Simulation summary

Compound	Space group	Case	Functional	Theoretical band gap [eV]	expt.
YScGe2O7	C2, no. 5	-	r2SCAN0	7.1	-
Na2HgTe	Fm-3m, no. 225	-	DFT (LDA)	0.5	-
CuAgCdSiS2Te2	C2, no. 5	-	DFT-HSE06	1.1	-
La2RhTe	R-3m	-	DFT (LDA)	0.0	-
SrAcGaO4	I4mm, no. 107	lattice parameters set to SrAcAlO4 values	DD-RSH-CAM	6.1	-
NaAg2BiCl6	R3, no. 146	-	GW (G0W0@r2SCAN)	4.8	-
CsMg2Cd2Bi3	P4mm, no. 99	-	DFT-HSE06	0.5	-
YScF6	Fm-3m, no. 225	-	DFT-HSE06	9.4	-
alpha-GeSe	Pnma, no. 62	uniaxial [010] strain of -1%	sX-LDA	1.1	unstrained GeSe (Pnma): band gap 1.0 eV (single crystal, optical absorption)
InAl2PAs2	I-4m2, no. 119	3 GPa	DSH	2.1	-
LaGa6Si	P4/mmm, no. 123	lattice parameters set to LaGa6Al values	optB88-vdW	0.0	-
Ca3At2I4	P-1, no. 2	-	rVV10	3.1	-
rhombohedral LaCuO3	-	uniaxial ε_[11-20] = +2.4%, ε⊥ = 0	WC	0.0	-
BaBi2S4	R-3m, no. 166	-	DFT (LDA)	0.7	-
ZnSn5	Cmmm, no. 65	-	BEEF-vdW	0.0	-
Au5Cu	Pmmm, no. 47	-	DFT-HSE06	0.0	-
Hf2Ti2CN	Cmmm	-	DFT-r2SCAN	0.0	-
Be3HgTe4	P-43m	-3% biaxial strain in the (110) plane	DFT-HSE06	1.5	-
MgZnO2	Pmn21, no. 31	+1.6% biaxial strain parallel to (001), zero out-of-plane strain	DD-r2SCANH	4.6	Mg0.5Zn0.5O (alloy): band gap 4.5 eV (film)
rhombohedral BaTiO3	R3m, no. 160	uniaxial [11-20] strain of +0.5%	DFT-HSE06	3.7	unstrained BaTiO3 (tetragonal, P4mm): band gap 3.3 eV
LuSi2TaO8	I-4m2, no. 119	lattice parameters set to LaSi2TaO8 values	DFT-HSE06	4.7	-
GaO	P63mc, no. 186	-	DFT-HSE06	0.0	-
WHf3S8	P-6m2, no. 187	-	HSE06+D3(BJ)	0.0	-
Hf3SSe4Te	P3m1	-0.5% uniaxial strain along [11-20]	HSE06+D3(BJ)	0.0	-